Computed values

rock-salt HoN
functional: r²SCAN
formation energy: -2.04 eV per atom
expt.: formation enthalpy = -356 kJ/mol, or -1.84 eV/atom (rock salt)

Li2WO3(TeO3) (P21/c)
functional: r²SCAN
formation energy: -2.01 eV per atom

Na2ErWO4(PO4) (Ibca, no. 73)
functional: r²SCAN
formation energy: -2.78 eV per atom

Na2CePrS4 (P2/m)
functional: r²SCAN
formation energy: -2.08 eV per atom

Rb4La3CeO8 (R-3m)
functional: r2SCAN+U
formation energy: -2.91 eV per atom

Ta2MnCoIr2Zn2 (P-4m2)
functional: r²SCAN
formation energy: -0.41 eV per atom

La3Cu3Zn (Cmcm, no. 63)
functional: r²SCAN
formation energy: -0.20 eV per atom

h-MgO (P63/mmc)
functional: r²SCAN
formation energy: -2.91 eV per atom
expt.: MgO (Fm-3m): formation enthalpy = -601.6 kJ/mol (298 K, microcrystal)

Nb4Ru5In (P4/mmm, no. 123)
functional: r²SCAN
formation energy: -0.27 eV per atom

Ni2PtAl3 (P4/mmm, no. 123)
functional: r²SCAN
formation energy: -0.77 eV per atom

YCu4Si2 (Cmmm, no. 65)
functional: r²SCAN
formation energy: -0.42 eV per atom

MnRuAs (Pnma)
functional: r²SCAN
formation energy: -0.36 eV per atom

Sr2Cu2CoO7 (P1, no. 1)
functional: r2SCAN+U
formation energy: -1.50 eV per atom

CaAgAuAl2 (Imm2, no. 44)
functional: r²SCAN
formation energy: -0.42 eV per atom

C12H16I3KMnO15 (P1, no. 1)
functional: r2SCAN+U+rVV10
formation energy: -0.82 eV per atom

AgAl (P-6m2, no. 187)
functional: r²SCAN
formation energy: -0.02 eV per atom

Cu2Au3Zn4 (C2/m, no. 12)
functional: r²SCAN
formation energy: -0.17 eV per atom

Ca2ErPaSb4 (P2/m, no. 10)
functional: r2SCAN+rVV10
formation energy: -1.09 eV per atom

Rb2CuAsO4 (P21/m, no. 11)
functional: r²SCAN
formation energy: -1.56 eV per atom

TlMnPaO6 (P312, no. 149)
functional: r²SCAN
formation energy: -2.28 eV per atom

MnNpI6 (P-31m, no. 162)
functional: r2SCAN+U+rVV10
formation energy: -1.00 eV per atom

PbWO4I (C2/m, no. 12)
functional: r2SCAN+rVV10
formation energy: -1.68 eV per atom

RhNpRuO6 (P-31c)
functional: r2SCAN+U
formation energy: -1.88 eV per atom

ScIr2 (P63/mmc, no. 194)
functional: r²SCAN
formation energy: -0.85 eV per atom
expt.: ScIr2 (Fd-3m): formation enthalpy = -198.9 kJ/mol (powder, direct synthesis calorimetry)

Sc4Ru2CuIn (R-3m, no. 166)
functional: r²SCAN
formation energy: -0.49 eV per atom

Ra3CaPb2O6 (P-3m1, no. 164)
functional: r²SCAN
formation energy: -2.31 eV per atom

Li4Ba (P63/mmc, no. 194)
functional: r²SCAN
formation energy: 0.00 eV per atom

Na4FeAl3O8 (P1, no. 1)
functional: r2SCAN+U
formation energy: -2.60 eV per atom

Sc6BTe5 (C2/m)
functional: r²SCAN
formation energy: -1.24 eV per atom

LaCo2Ge2 (P4/nmm, no. 129)
functional: r²SCAN
formation energy: -0.46 eV per atom

La2MgS4 (Pnma, no. 62)
functional: r2SCAN+rVV10
formation energy: -2.20 eV per atom

Sr3Pd2Ga3 (Cmcm)
functional: r²SCAN
formation energy: -0.63 eV per atom